Simulation summary

According to PBEsol, NbNi3 intermetallic [R-3m] has a heat of formation of -0.29 eV per atom. In experiments on NbNi3 (Pmmn), the formation enthalpy is -130 kJ/mol (give or take 0.049, by calorimetry). According to r2SCAN, ordered FePd2Se0.5S1.5 [Cm] has a heat of formation of -0.26 eV per atom. At the mBEEF level, Fe3Co4Ga intermetallic [P4/mmm] (remark: doubtful: it includes the strain energy of another functional's geometry) shows a heat of formation of -0.31 eV per atom. According to LDA, ordered W0.5Mo0.5NbAs2 [Pmm2] (remark: doubtful: it includes the strain energy of another functional's geometry) has a heat of formation of -0.38 eV per atom. According to SevenNet-0+D3(BJ) (machine-learned potential), BiBr2Ca3Cl [P4/mmm] has a heat of formation of -1.79 eV per atom. According to r2SCAN, the calcium indium oxide Ca3In2O6 [I4/mmm] has a heat of formation of -2.38 eV per atom. According to MACE-MPA-0 (machine-learned potential), Cd4SSe4Sn [R3m] (remark: doubtful: it includes the strain energy of another functional's geometry) has a heat of formation of -0.47 eV per atom. According to optPBE-vdW, Sc3Tl intermetallic [Pm-3m] has a heat of formation of -0.17 eV per atom. At the HSE06 level, ClCs3F5Rh [Cm] shows a heat of formation of -2.36 eV per atom. According to PET-OMat-S (machine-learned potential), CaIrPd intermetallic [Imma] has a heat of formation of -0.54 eV per atom. According to mBEEF, the lithium bismuth niobium selenide LiBi2NbSe6 [C2/m] (remark: doubtful: it includes the strain energy of another functional's geometry) has a heat of formation of -0.45 eV per atom. At the MS-B86bl level, Al3CuIrNiY3 [P-62c] (remark: doubtful: it includes the strain energy of another functional's geometry) shows a heat of formation of -0.64 eV per atom. According to LDA, In3LiP2Te2 [P-4m2] has a heat of formation of -0.38 eV per atom. According to r2SCAN, the magnesium aluminum zirconium oxide MgAl2ZrO6 [P-3m1] has a heat of formation of -3.21 eV per atom. According to r2SCAN, Al3CoIrNiZr3 [P-62m] has a heat of formation of -0.76 eV per atom. According to PET-OMat-S (machine-learned potential), AlCoAg14 intermetallic [Cmmm] has a heat of formation of 0.06 eV per atom.